Calculated properties

GGA-PBE predicts that LiSbHf2O6 in I-42m (P = 8 GPa) has a reciprocal of the direction-averaged inverse hole effective mass of 1.117 m_e.
PBE+U predicts that Pb4Mn2O7 in Cmce has a heat of formation of -1.61 eV per atom.
PBE+U predicts that Gd4Ir6RhGe6 in Im-3m has a calculated k-mesh bandgap (can be wider than the actual bandgap, values under 0.1 eV given as 0) of 0.00 eV.
GGA-PBE gives IrMoO5 in Amm2 (+4.5% biaxial strain in the (001) plane) an electronic DOS in a window of about ±0.2 eV centered on the Fermi energy of 0.367 states/eV per atom and an average in-plane normal stress (+ tensile, − compressive) of 18.24 GPa.
rev-vdW-DF2 predicts that 1T-PdSe2 has an average volume per atom of 19.9 Å³ per atom. As measured, PdSe2 (Pbca) has a volume of 21.20 Å³/atom (diffraction).
GGA-PBE gives LaCo3Si in P4/nmm an a-axis length of 5.719 Å and a c of 4.840 Å.
GGA-PBEsol gives Hf2CN in R-3m (uniaxially strained by +1.5% along [0001], zero transverse strain) an average distance from each atom to its closest neighbor of 2.264 Å, a smallest first-neighbour distance of nitrogen of 2.259 Å and a maximum first-shell bond length around nitrogen of 2.326 Å.
GGA-PBE predicts that Nb4CrCN4 in R3m has an electronic DOS in a window of about ±0.2 eV centered on the Fermi energy of 0.427 states/eV per atom, a near-EF spin polarization of -11.40 % and a maximum spin magnetic moment on a single atom of 2.063 μ_B.
GGA-PBEsol predicts that NbFeCo3Cu3 in P-4m2 (-1.2% uniaxial strain along [001]) has a net magnetization of 0.56 Bohr magnetons per atom.
HSE06 predicts that Rb2BiCuCl6 in Fm-3m has a calculated bandgap energy of 2.00 eV.
rev-vdW-DF2 predicts that ordered Zr0.5Ti1.5NbN3 in P4/mmm (remark: doubtful: it includes the strain energy of another functional's geometry) has a heat of formation of -1.62 eV per atom.
PET-OMat-S (machine-learned potential) gives Ba2AlTaSe6 in P4/mmm an elastic modulus C44 of 26.90 GPa.
GGA-PBEsol gives rock-salt AlN a GH of 228.4 GPa, a modulus of elasticity (Hill average) of 531.6 GPa, an elastic modulus C12 of 167.2 GPa, an elastic modulus C44 of 310.9 GPa and a Poisson's ratio (Voigt–Reuss–Hill average) of 0.164. Experiment gives AlN (P63mc) a shear modulus of 126 GPa (ceramic, hot-pressed) and a Poisson's ratio of 0.25 (ceramic, hot-pressed). Experiment gives AlN (hexagonal, P63mc) a Young's modulus of 308 GPa (ceramic).
r²SCAN+D4 predicts that CuGaSiO4 in Cc has an average volume per atom of 11.1 Å³ per atom.
MACE-MPA-0 (machine-learned potential) gives RuO2 in P42/mnm an average volume per atom of 11.0 Å³ per atom. In the lab, it shows a volume of 10.45 Å³/atom (diffraction).
PET-MAD-S 1.6 (machine-learned potential) gives Sc2In3AlN6 in Pmm2 a heat of formation of -0.87 eV per atom.
PET-OMat-S (machine-learned potential) gives WRuIr2O8 in Cmmm (remark: without LO-TO splitting) a highest phonon wavenumber at q = 0 (without LO–TO splitting) of 833 cm⁻¹.
GGA-PBEsol gives BaY2Zr in P-6m2 an average volume per atom of 31.9 Å³ per atom.
r²SCAN predicts that SnSi4C5 in P3m1 (+1.5% biaxial strain in the (0001) plane, other dimensions held) has a me* of 0.33 m_e.
GGA-PBE gives an atomically thin sheet of ordered MoS0.25Te1.75 (remark: doubtful) a work function Φ of 4.47 eV.
GGA-PBE gives Sn2BiTaO6 in I4/m (remark: doubtful: it includes the strain energy of another functional's geometry) a heat of formation of -1.59 eV per atom.
RPBE gives CoPdSn4 in P4/mmm a bulk modulus of 83 GPa.
LDA gives SiGe2C in P3m1 an electronic DOS in a window of about ±0.2 eV centered on the Fermi energy of 0.427 states/eV per atom and an average vF of 7.249 10⁵ m/s.
EAM (force field) predicts that Al3Ni2 in R-3m (-1% uniaxial strain along [0001]) has an average volume per atom of 13.4 Å³ per atom.
rev-vdW-DF2 predicts that IrRhPt6 in P-6m2 (-2.4% biaxial strain in the (0001) plane) has an electronic DOS in a window of about ±0.2 eV centered on the Fermi energy of 1.634 states/eV per atom.
HSE06@PBE gives ordered In0.5Al0.5N in P3m1 ([1-100], [0001] shear strain component = +1.2%) a calculated smallest valence-to-conduction band gap at the same k-point of 1.242 eV. As measured, In0.5Al0.5N (alloy, wurtzite, P63mc) has an optical gap of 2.56 eV (film, sputtered on sapphire, degenerate n-type 10^20-10^21 cm-3, Burstein-Moss shifted).
PET-OMAD-S (machine-learned potential) predicts that Ta3Pb in Pm-3n has a bulk modulus of 174 GPa.
GGA-PBEsol gives NaLaZr2O6 in P4/mmm an average volume per atom of 13.7 Å³ per atom.
rSCAN gives WReS4 in P-6m2 (P = 1 GPa) (remark: doubtful: the cells may be in different spin or electronic states, so their differences needn't come from the stated change) an electronic DOS in a window of about ±0.2 eV centered on the Fermi energy of 0.376 states/eV per atom.
PBE+D3(BJ) predicts that SbVSe4 in P-6m2 (uniaxially strained by +1% along [11-20], zero transverse strain) has an electronic DOS in a window of about ±0.2 eV centered on the Fermi energy of 0.432 states/eV per atom, a near-EF spin polarization of -20.55 %, a maximum spin magnetic moment on a single atom of 0.980 μ_B, a strain energy Es of 0.764 meV atom⁻¹ and a σ_uniaxial (tensile > 0) of 1.020 GPa.
PBE+D3(BJ) predicts that MgSnO2 in P4mm has an a-axis length of 3.865 Å, a c of 4.577 Å, a crystal density of 4.250 g cm⁻³ and an average distance from each atom to its closest neighbor of 2.055 Å.
WC gives RbInSe in Cmcm (constrained to the RbAuSe lattice) (remark: doubtful) an electronic DOS in a window of about ±0.2 eV centered on the Fermi energy of 0.346 states/eV per atom.